crystal & space group & system & measured & functional & remark & result \\
\hline
Ti$_2$WAl & P4/mmm & Ni substituting for Al (NiAl), sublattice concentration 1/8 & - & r²SCAN & - & cell length a 3.233 Å; length of lattice vector c 6.105 Å; average of the 14 shortest interatomic distances from the doping site 2.934 Å; ΔV$_{atom}$/V$_{atom}$ -0.930 % \\
Mg$_9$In$_4$ & I4/m & - & - & r²SCAN & - & cell length a 11.39 Å; length of lattice vector c 4.511 Å \\
SrZrO3 & Pnma & Mg substituting for Sr, 1 in 8 & - & r²SCAN & - & cell length a 5.843 Å; lattice parameter b 8.194 Å; length of lattice vector c 5.738 Å; average of the 8 shortest interatomic distances from the doping site 2.524 Å; ΔV$_{atom}$/V$_{atom}$ -1.074 % \\
Sr$_2$Cu$_2$ZnO$_2$S$_2$ & I4/mmm & - & a = 4.008, c = 17.72 Å (powder X-ray diffraction) & HSE06 & - & cell length a 4.004 Å; length of lattice vector c 17.82 Å; volumetric mass density 5.392 g/cm3; mean NN distance 2.321 Å; shortest interatomic contact 2.002 Å \\
LiAlSe2 (lithium aluminum diselenide) & I-42d & Ge incorporated on the Al sublattice (Ge_Al), Ge doping level: 10% & - & r²SCAN & - & cell length a 5.874 Å; length of lattice vector c 10.82 Å; average of the 4 shortest interatomic distances from the doping site 2.537 Å; ΔV$_{atom}$/V$_{atom}$ 0.914 % \\
hcp Ru & - & Au on a lattice site (AuRu), sublattice concentration 1/36 & - & r²SCAN & - & cell length a 2.708 Å; length of lattice vector c 4.278 Å; average of the 12 shortest interatomic distances from the doping site 2.730 Å; ΔV$_{atom}$/V$_{atom}$ 0.707 % \\
CdI2-type SiS$_2$ & - & Mo substituting for Si (MoSi), sublattice concentration 1/9 & - & r2SCAN+rVV10 & - & cell length a 3.318 Å; length of lattice vector c 5.840 Å; average of the 6 shortest interatomic distances from the doping site 2.417 Å; ΔV$_{atom}$/V$_{atom}$ 1.404 % \\
NaZnP & P6$_3$/mmc & - & - & r²SCAN & - & cell length a 4.006 Å; length of lattice vector c 8.582 Å \\
rock-salt ZnO & Fm-3m & Y substituting for Zn, 12.5% Y & - & r²SCAN & - & cell length a 4.398 Å; average of the 6 shortest interatomic distances from the doping site 2.250 Å; ΔV$_{atom}$/V$_{atom}$ 9.487 % \\
CaIr$_4$Si$_2$ & P4$_2$/mnm & - & - & r²SCAN & - & cell length a 7.581 Å; length of lattice vector c 3.824 Å; volumetric mass density 13.07 g/cm3; mean NN distance 2.507 Å; shortest interatomic contact 2.438 Å \\
Cr$_2$AlC & R$\bar{3}$m & - & Cr2AlC (P63/mmc): density = 5.24 g/cm³ (theoretical density from lattice parameters) & r²SCAN & - & cell length a 2.836 Å; length of lattice vector c 19.24 Å; volumetric mass density 5.314 g/cm3; mean NN distance 2.138 Å; shortest interatomic contact 1.950 Å \\
wurtzite MgTe & - & Re substituting for Mg (ReMg), sublattice concentration 1/24 & - & r²SCAN & - & cell length a 4.572 Å; length of lattice vector c 7.460 Å; average of the 4 shortest interatomic distances from the doping site 2.772 Å; ΔV$_{atom}$/V$_{atom}$ -0.128 % \\
CsLi$_2$YBr$_6$ & P1 & - & - & HSE06 & - & cell length a 7.413 Å; lattice parameter b 7.784 Å; length of lattice vector c 7.958 Å \\
Ti$_4$Co$_7$Ge$_6$ & Im$\bar{3}$m & Ni substituting for Ti (NiTi), with 25% nickel & - & r²SCAN & - & cell length a 7.543 Å; average of the 12 shortest interatomic distances from the doping site 2.637 Å; ΔV$_{atom}$/V$_{atom}$ -1.927 % \\
TiNbMo & P3m1 & - & - & r²SCAN & - & cell length a 4.497 Å; length of lattice vector c 2.857 Å; volumetric mass density 7.853 g/cm3; mean NN distance 2.732 Å; shortest interatomic contact 2.720 Å \\
Mn2CoGa & F-43m & Ti substituting for Co, 25% Ti & - & r²SCAN & doubtful & cell length a 5.960 Å; average of the 8 shortest interatomic distances from the doping site 2.655 Å; ΔV$_{atom}$/V$_{atom}$ 3.429 % \\
Au2ZnGa2 & P63/mmc & - & - & r²SCAN & - & cell length a 4.042 Å; length of lattice vector c 13.13 Å \\
BiSbOS$_2$ & P4/nmm & - & - & r2SCAN+D3(BJ) & - & cell length a 3.890 Å; length of lattice vector c 13.70 Å \\
Nb$_2$Fe & I4/mcm & - & - & r²SCAN & - & cell length a 5.999 Å; length of lattice vector c 5.184 Å; volumetric mass density 8.605 g/cm3; mean NN distance 2.590 Å; shortest interatomic contact 2.590 Å \\
La$_2$PdCu$_3$Al$_4$ & C222 & Fe substituting for Cu (FeCu) (4-fold site), sublattice concentration 1/9 & - & PBEsol & - & cell length a 6.083 Å; lattice parameter b 6.002 Å; length of lattice vector c 10.04 Å; average of the 4 shortest interatomic distances from the doping site 2.458 Å; ΔV$_{atom}$/V$_{atom}$ -0.659 % \\
SrH$_2$PbO$_2$Br$_2$ & Cm & N substituting for O (NO) (2-fold site), sublattice concentration 1/16 & - & HSE06 & - & cell length a 11.63 Å; lattice parameter b 4.090 Å; length of lattice vector c 7.578 Å; mean separation between the doped site and its nearest neighbour (NN) 1.023 Å; ΔV$_{atom}$/V$_{atom}$ 0.121 % \\
Ni$_{15}$RhAl$_{16}$ & Fm$\bar{3}$m & - & - & r²SCAN & - & cell length a 11.49 Å \\
Sc2Se & P63/mmc & Cl substituting for Se, 1 in 8 & - & r²SCAN & - & cell length a 3.568 Å; length of lattice vector c 12.31 Å; average of the 6 shortest interatomic distances from the doping site 2.773 Å; ΔV$_{atom}$/V$_{atom}$ -1.174 % \\
SrZrTeO$_6$ & P312 & Ti substituting for Zr (TiZr), sublattice concentration 1/6 & - & r²SCAN & - & cell length a 5.377 Å; length of lattice vector c 5.289 Å; average of the 6 shortest interatomic distances from the doping site 1.979 Å; ΔV$_{atom}$/V$_{atom}$ -1.070 % \\
alpha-Si$_3$N$_4$ & - & Pd substituting for Si (PdSi) (site 1 of 2), sublattice concentration 1/12 & - & HSE06 & - & cell length a 7.768 Å; length of lattice vector c 5.642 Å; average of the 4 shortest interatomic distances from the doping site 1.969 Å; ΔV$_{atom}$/V$_{atom}$ 2.553 % \\
Ni$_3$Au$_5$ & Cmmm & Ag substituting for Ni (AgNi) (next to 8 Au and 4 Ni), sublattice concentration 1/12 & - & r²SCAN & - & cell length a 7.459 Å; lattice parameter b 8.120 Å; length of lattice vector c 4.024 Å; average of the 12 shortest interatomic distances from the doping site 2.814 Å; ΔV$_{atom}$/V$_{atom}$ 1.563 % \\
pyrite-type PdN$_2$ & - & - & - & r²SCAN & doubtful: the k-mesh, or the interpolation on it, may be too coarse & cell length a 5.019 Å \\
SrGa$_4$O$_7$ & C2/c & P substituting for O (PO) (site 1 of 4), sublattice concentration 1/14 & - & r²SCAN & - & cell length a 14.15 Å; lattice parameter b 9.563 Å; length of lattice vector c 5.606 Å; average of the 2 shortest interatomic distances from the doping site 2.230 Å; ΔV$_{atom}$/V$_{atom}$ 6.482 % \\
HgZn$_2$Se$_3$ & Cc & As substituting for Se (AsSe) (site 2 of 3), sublattice concentration 1/18 & - & r²SCAN & - & cell length a 7.110 Å; lattice parameter b 12.40 Å; length of lattice vector c 7.109 Å; average of the 4 shortest interatomic distances from the doping site 2.434 Å; ΔV$_{atom}$/V$_{atom}$ -0.231 % \\
Co$_2$AlSi$_2$ & C2/m & - & - & r²SCAN & - & cell length a 6.740 Å; lattice parameter b 3.891 Å; length of lattice vector c 4.585 Å; volumetric mass density 5.552 g/cm3; mean NN distance 2.271 Å; mean separation ⟨d⟩ between silicon and its 11 closest neighbors 2.545 Å \\
NiCu$_3$Al$_2$ & P3m1 & - & - & PBEsol & - & cell length a 2.657 Å; length of lattice vector c 24.32 Å \\
Cd$_7$HgS$_4$Se$_4$ & P1 & - & - & r²SCAN & - & cell length a 4.257 Å; lattice parameter b 8.136 Å; length of lattice vector c 13.21 Å \\